DFT results

Sr3Cu4Al2(110) surface (C2/m), slab thickness = 8.0 Å by HISS → E_vac − EF 2.79 eV
Al2Ga4Te3S3 (Cm) by r²SCAN+D3(BJ) → electron effective mass 0.31 m₀
VRuCoSi3 (R3m), neutral interstitial hydrogen atom (H(i)), calculated in a cell of 24 atoms by OFR2 → density of electronic states g(E) within roughly 0.4 eV on either side of the Fermi level 0.521 states/eV per atom
Co2NiAl3 (P4/mmm), (101) surface, 10.7 Å film by HSE → theoretical VBM–CBM gap 0.00 eV
Sc2Te3 (P-1), yttrium substituting for scandium (Y(Sc)) (site 2 of 5), 1 in every 16 substituted by r²SCAN → substitutional energy -0.50 eV
Ta3C2 (R-3m), zirconium substituting for tantalum (Zr(Ta)) (6-fold site), 1 in every 21 substituted by r²SCAN → unit-cell parameter a 3.143 Å, c lattice constant 22.47 Å, average distance from the dopant site to its 6 nearest neighbors 2.288 Å, volumetric strain based on volume per atom 0.816 %
ZrPt5Zn4 (P4/mmm) by GGA-PBEsol → density of electronic states g(E) within roughly 0.2 eV on either side of the Fermi level 0.350 states/eV per atom, G_Hill 76.75 GPa, aggregate Young's modulus Y (VRH) 204.0 GPa, elastic stiffness coefficient c11 308.8 GPa, elastic stiffness coefficient c12 122.1 GPa, elastic stiffness coefficient c13 169.0 GPa
KTlS3 (Cc), nitrogen substituting for sulfur (N(S)) (next to 2 S), 1 in every 18 substituted by HSE (remark: doubtful: it includes the strain energy of another functional's geometry) → substitutional energy 2.12 eV
ScAu3(001) surface (Pmmn), slab thickness = 5.0 Å by LDA (VWN) (remark: doubtful: it includes the strain energy of another functional's geometry) → E_surf 1.27 J/m²
Zr2CrZn (P4/mmm), (110) surface, 11.5 Å film by GGA-PBEsol → E_surf 1.88 J/m²
LiBi3O4At2(110) surface (Amm2), slab thickness = 4.0 Å by HSE → EA 2.94 eV
MgCd3Zn2O6 (Pm), iron substituting for zinc (Fe(Zn)) (site 1 of 2), 1 in every 4 substituted by r²SCAN → unit-cell parameter a 5.871 Å, unit-cell parameter b 3.370 Å, c lattice constant 8.473 Å, average distance from the dopant site to its 4 nearest neighbors 1.939 Å, volumetric strain based on volume per atom 0.448 %
InAlP2 (Pmm2) by HSE → theoretical largest eigenvalue gap in the neighborhood of the Fermi level 2.192 eV, theoretical E_LUMO − E_HOMO 2.192 eV [experiment: In0.5Al0.5P (zincblende random alloy, F-43m): smallest direct gap = 2.6 eV (film, low-temperature optical absorption)]
Li2S (P63/mmc) by DFT-LDA (remark: doubtful: it includes the strain energy of another functional's geometry) → formation energy -1.28 eV/atom [experiment: Li2S (Fm-3m): formation enthalpy = -106.7 kcal/mol, or -1.542 eV/atom (298 K)]
MoSeTe (Pnnm), two-dimensional crystal, 3L by HSE06+D3 → EA 3.80 eV
Y3Fe2B2N3(100) surface (I4/mmm), slab thickness = 6.8 Å by DFT-LDA → magnetic moment per atom 0.29 μB per atom
Ag2PbBr4 (C2/m), (110) surface, 12.7 Å film by GGA-PBEsol → EA 3.61 eV
TiMo2Ga2(100) surface (P4/mbm), slab thickness = 6.7 Å by r²SCAN → density of electronic states g(E) within roughly 0.2 eV on either side of the Fermi level 0.814 states/eV per atom
SrCuIn3(100) surface (I4mm), slab thickness = 6.7 Å by optPBE-vdW → E_vac − EF 3.85 eV
KNaPH (P3m1), (11-20) surface, 14.9 Å film by DFT-LDA → E_vac − E_VBM 3.09 eV
InCu3Au4Sn4 (C2/m) by r²SCAN → volume per atom 19.5 A^3/atom
MnPtCuAl(110) surface (F-43m), slab thickness = 4.2 Å by GGA-PBEsol → average nearest-neighbor distance 2.547 Å, film thickness measured between the outermost atomic centers 2.528 Å, minimum interatomic distance 2.530 Å
OsOBrCl (C2/c) by r²SCAN+D3(BJ) → density of electronic states g(E) within roughly 0.4 eV on either side of the Fermi level 0.252 states/eV per atom, ΔE_mix vs. Immm OsOCl2 and Immm OsOBr2 0.928 meV atom⁻¹
Mg5Rh6Bi(010) surface (Cmmm), slab thickness = 6.6 Å by HISS → density of electronic states g(E) within roughly 0.2 eV on either side of the Fermi level 0.362 states/eV per atom
CaFeO2Cl (C2/m), sodium substituting for calcium (Na(Ca)), 1 in every 6 substituted by PBEsol+DMFT (remark: not the ground state) → largest long-lived d-shell local moment in the paramagnetic state 4.679 Bohr magnetons, largest unscreened (instantaneous) d-shell local moment 4.709 Bohr magnetons
V2Te3, two-dimensional crystal by r²SCAN+SOC → E_vac − EF 4.70 eV
ZrSnPt3Se10 (P3m1), neutral Pt vacancy (site 2 of 3), 45-atom cell by HSE12 → density of electronic states g(E) within roughly 0.4 eV on either side of the Fermi level 0.203 states/eV per atom
Zr4Mn (I4/m) by GGA-PBEsol → volume per atom 19.5 A^3/atom
In2Al2AsSb3(11-20) surface (P3m1), slab thickness = 4.4 Å by DFT-LDA (remark: doubtful: it includes the strain energy of another functional's geometry) → E_surf 0.53 J/m²
Y4InSe3 (I4/mmm) by HSE → density of electronic states g(E) within roughly 0.4 eV on either side of the Fermi level 0.240 states/eV per atom
Gd6MoO12 (R-3), nitrogen substituting for oxygen (N(O)) (next to 4 Gd), 8.33% N substitution by AM05+U → M_tot per cell 43 Bohr magnetons, maximum local spin moment 6.885 Bohr magnetons
Mg3InAlO6 (R3m), neutral magnesium self-interstitial (Mg(i)), supercell size: 33 atoms, reference: pure elements by GGA-PBEsol → E_form 1.83 eV